## Rb2TeO3 (rubidium tellurite) (P-3)
r²SCAN results
cell volume per atom: 22.9 Å^3/atom
experiment: Rb2TeO3 (C2/m): volume 22.73 Å³/atom (diffraction)

## eta-Zr3Zn3O
r²SCAN results
cell volume per atom: 15.7 Å^3/atom

## ReTe2 (rhenium ditelluride) (P-1)
r²SCAN+rVV10 results
cell volume per atom: 26.1 Å^3/atom

## barium tin oxide Ba3SnO5 (I4/mcm)
r²SCAN results
cell volume per atom: 18.5 Å^3/atom

## tin vanadium oxide SnVO4 (P-42_1m)
r²SCAN+U results
cell volume per atom: 10.9 Å^3/atom

## lutetium gallium bromide LuGaBr (P-3m1)
r²SCAN results
cell volume per atom: 25.5 Å^3/atom

## VOCl (Pmmn)
r²SCAN+U+rVV10 results
cell volume per atom: 16.4 Å^3/atom
experiment: volume 16.44 Å³/atom (diffraction)

## ordered HgSn0.5Si0.5P2 (I-4)
r²SCAN results
cell volume per atom: 23.2 Å^3/atom